Q: What does r2SCAN give for SrBaHfSnO6 (P4/mmm)?
A: The density is 7.350 g/cm³, the mean distance to the nearest neighbour is 2.217 Å, the lattice constant a is 4.123 Å, the lattice constant c is 16.43 Å and the mean distance from the Sn site to its 6 nearest neighbours is 2.055 Å.

Task: estimate the PBEsol+D3 result for Ga$_{2}$AlAs$_{3}$ (P3m1).
Answer: volume 22.7 Å³ per atom

Task: estimate the optB88-vdW result for Y$_{2}$HfTiO$_{7}$ (Cm) (remark: doubtful).
Answer: hole mass (harmonic mean over directions) 3.696 m_e

Task: estimate the PBEsol result for ordered PbI$_{0.25}$Br$_{1.75}$ (Cm).
Answer: formation energy -0.99 eV per atom

Q: What does vdW-DF-cx give for FeCu (I4$_{1}$/amd)?
A: The net magnetic moment is 1.24 μB per atom.
As measured, FeCu (alloy, Fm-3m) has a saturation moment per atom of 1.162 μB (0 K, saturation magnetization).

Task: estimate the HSE06@PBE result for Zn$_{2}$SnSiO$_{6}$ (R3) (ε$_{biax}$ = -1.2% in the (0001) plane).
Answer: calculated band gap 4.39 eV

Q: What does MACE-MPA-0 (machine-learned potential) give for TaWC$_{2}$ (C2/m) ((001) plane strained biaxially by -2.25%, remaining dimensions unchanged)?
A: The energy relative to the unstrained cell is 31.12 meV/atom and the mean in-plane stress, positive in tension is -21.74 GPa.

Task: estimate the r2SCAN result for α-rhombohedral B (+0.75% strain applied along the [1$\bar{1}$00] axis) (remark: without LO-TO splitting).
Answer: highest zone-center phonon frequency 1190 cm⁻¹

Task: estimate the PBEsol result for TaWS$_{2}$Se$_{2}$ (P$\bar{6}$m2).
Answer: calculated band gap 0.00 eV

Q: What does B3LYP give for Li2ClBr (P3m1)?
A: The calculated smallest direct gap is 6.801 eV.

Q: What does PET-OMat-S (machine-learned potential) give for CoAgCu$_{3}$ (I4mm) (ε$_{biax}$ = +1.6% in the (001) plane)?
A: The volume is 12.9 Å³ per atom.

Task: estimate the PBE result for Sn$_{2}$HgSeTe$_{2}$ (P3m1).
Answer: lowest optical phonon at the zone centre (negative if imaginary) 36.96 cm⁻¹